We ran N12 on Ni3Sn2Pb (R32) and found that its average volume per atom is 17 Å³/atom. When HfNb3C2N2 (Pmmm) is calculated with r²SCAN, the average volume per atom is 11 Å³/atom. When wurtzite AlSb (P63mc) is calculated with r²SCAN, the average volume per atom is 29 Å³/atom. When AlSb (F-43m) is measured, the volume is 28.86 Å³/atom (diffraction). When CdLa3O (#221) is calculated with r²SCAN, the average volume per atom is 26 Å³/atom.